DFT results

Calculations on cubic perovskite SrNbO3 [Pm-3m] with DFT-PBEsol yield a crystallographic density Dx of 5.874 g/cc, an average nearest-neighbour interatomic distance of 2.172 Å, a unit-cell edge length a of 4.013 Å and an average distance from the Nb site to its 6 nearest neighbors of 2.006 Å. When SrNbO3 (Pm-3m) is measured, a = 4.02 Å (cubic perovskite).
With DFT (LDA), we obtain for h-boron nitride [P63/mmc] (uniaxial strain ∥ [1-100]: -1.5%) a volume per atom of 9 Å^3/atom. Measurements on unstrained BN (P63/mmc) find a volume of 9.04 Å³/atom (diffraction).
Calculations on ScInO3 [R32] (+3% biaxial strain in the (0001) plane, other dimensions held) with DFT-PBE yield an effective mass of electrons of 0.31 m_e.
With PET-OMAD-S (machine-learned potential), we obtain for rutile titanium(IV) oxide [P42/mnm] (+2.4% biaxial (100) strain at constant perpendicular cell length) a strain-induced change in total energy of 18.71 meV/atom and a direction-averaged in-plane stress σip (positive for tension) of 11.59 GPa.
Calculations on ordered PbS0.5Te0.5 [C2/m] (+3% [001] uniaxial strain, lateral dimensions fixed) with DFT-PBEsol yield a hole effective mass (harmonic mean over directions) of 0.134 m_e, a strain-induced change in total energy of 6.789 meV/atom and a uniaxial stress σ (positive in tension) of 2.423 GPa.
Calculations on a 2D slab of plumbous oxide (under an in-plane biaxial strain of +1.5%) with HSE06@PBE yield a calculated smallest valence-to-conduction band gap at the same k-point of 3.952 eV.
Calculations on Hf3InN4 [Pm-3m] with DFT-PBE yield a softest optical mode frequency at q = 0 (negative if unstable) of 118.2 cm-1.
With DFT-r2SCAN, we obtain for As2Fe2K [I4/mmm] (uniaxial strain ∥ [100]: -0.5%) a net magnetization of 0.5 μB per atom.
Calculations on CaHf2O6Pb [Amm2] with DFT-PBEsol yield a volume per atom of 13 Å^3/atom.
With PW91, we obtain for cubic strontium dichloride a calculated smallest valence-to-conduction band gap at the same k-point of 5.668 eV. In the lab, it shows a band gap of 7.5 eV (Cl K and L2).
With DFT-PBEsol, we obtain for Ti6Ni16Ge7 [Fm-3m] (+3.6% biaxial strain in the (110) plane, other dimensions held) a near-Fermi-level density of states (DOS, window half-width ≈ 0.4 eV) of 0.773 states/eV per atom, a strain-induced change in total energy of 40.58 meV/atom and a direction-averaged in-plane stress σip (positive for tension) of 13.30 GPa.
Calculations on a 2D slab of Al2As3Bi2Br3 with DFT (LDA) (remark: doubtful) yield an EA of 4.3 eV.